First-principles data

Task: estimate the an estimate of Ce³⁺'s light (r²SCAN+U ΔSCF and a learned potential's force constants, scaled to measurement) result for LiLuCl4 [P2/c].
Answer: est. Ce(III) 5d-to-4f transition energy in emission 3.51 eV

Task: estimate the an estimate of Ce³⁺'s light (r²SCAN+U ΔSCF and a learned potential's force constants, scaled to measurement) result for Ba3SrTa2O9 [P63/m].
Answer: est. Ce(III) 5d-to-4f transition energy in emission 2.55 eV

Q: What does an estimate of Ce³⁺'s light (PBEsol ΔSCF and a learned potential's force constants, scaled to measurement) give for scheelite lutetium lithium fluoride?
A: The est. Ce(III) 5d-to-4f transition energy in emission is 4.02 eV.

Q: What does an estimate of Ce³⁺'s light (PBEsol ΔSCF and a learned potential's force constants, scaled to measurement) give for YRbO2 [R-3m]?
A: The est. Ce(III) 5d-to-4f transition energy in emission is 2.05 eV.

Q: What does an estimate of Ce³⁺'s light (r²SCAN+U ΔSCF and a learned potential's force constants, scaled to measurement) give for Gd2GeB2O8 [Pbcn]?
A: The est. Ce(III) 5d-to-4f transition energy in emission is 3.41 eV.

Q: What does an estimate of Ce³⁺'s light (PBEsol ΔSCF and a learned potential's force constants, scaled to measurement) give for HfCa3Si2O9 [P21/c]?
A: The est. Ce(III) 5d-to-4f transition energy in emission is 3.17 eV.

Q: What does an estimate of Ce³⁺'s light (r²SCAN+U ΔSCF and a learned potential's force constants, scaled to measurement) give for GdK3I3Cl3 [R3]?
A: The est. Ce(III) 5d-to-4f transition energy in emission is 3.39 eV.

Task: estimate the an estimate of Ce³⁺'s light (PBEsol ΔSCF and a learned potential's force constants, scaled to measurement) result for X1-gadolinium orthosilicate.
Answer: est. Ce(III) 5d-to-4f transition energy in emission 3.28 eV

Task: estimate the an estimate of Ce³⁺'s light (r²SCAN+U ΔSCF and a learned potential's force constants, scaled to measurement) result for Zn2BaSi2O7 [Cmcm].
Answer: est. Ce(III) 5d-to-4f transition energy in emission 3.94 eV

Task: estimate the an estimate of Ce³⁺'s light (PBEsol ΔSCF and a learned potential's force constants, scaled to measurement) result for Hf3Sr2O8 [C2/m].
Answer: est. Ce(III) 5d-to-4f transition energy in emission 3.41 eV

Task: estimate the an estimate of Ce³⁺'s light (r²SCAN+U ΔSCF and a learned potential's force constants, scaled to measurement) result for Na2TlGdCl6 [P21].
Answer: est. Ce(III) 5d-to-4f transition energy in emission 3.49 eV

Task: estimate the an estimate of Ce³⁺'s light (r²SCAN+U ΔSCF and a learned potential's force constants, scaled to measurement) result for Ga2CaB2O7 [Cmcm].
Answer: est. Ce(III) 5d-to-4f transition energy in emission 3.96 eV

Task: estimate the an estimate of Ce³⁺'s light (r²SCAN+U ΔSCF and a learned potential's force constants, scaled to measurement) result for GdNaO2 [I41/amd].
Answer: est. Ce(III) 5d-to-4f transition energy in emission 2.62 eV

Q: What does an estimate of Ce³⁺'s light (PBEsol ΔSCF and a learned potential's force constants, scaled to measurement) give for Ca2Al2O5 [Ima2]?
A: The est. Ce(III) 5d-to-4f transition energy in emission is 2.74 eV.

Q: What does an estimate of Ce³⁺'s light (r²SCAN+U ΔSCF and a learned potential's force constants, scaled to measurement) give for Ca2SrO3 [P-3m1]?
A: The est. Ce(III) 5d-to-4f transition energy in emission is 2.04 eV.

Task: estimate the an estimate of Ce³⁺'s light (PBEsol ΔSCF and a learned potential's force constants, scaled to measurement) result for HfCa6O8 [Fm-3m].
Answer: est. Ce(III) 5d-to-4f transition energy in emission 2.34 eV

Q: What does an estimate of Ce³⁺'s light (r²SCAN+U ΔSCF and a learned potential's force constants, scaled to measurement) give for BaSiF6 (barium fluosilicate) [F-43m]?
A: The est. Ce(III) 5d-to-4f transition energy in emission is 5.12 eV.

Task: estimate the an estimate of Ce³⁺'s light (r²SCAN+U ΔSCF and a learned potential's force constants, scaled to measurement) result for Ba2TeBr2 [P-3m1].
Answer: est. Ce(III) 5d-to-4f transition energy in emission 3.11 eV

Q: What does an estimate of Ce³⁺'s light (r²SCAN+U ΔSCF and a learned potential's force constants, scaled to measurement) give for Cs2LiLuCl6 [Fm-3m]?
A: The est. Ce(III) 5d-to-4f transition energy in emission is 3.48 eV.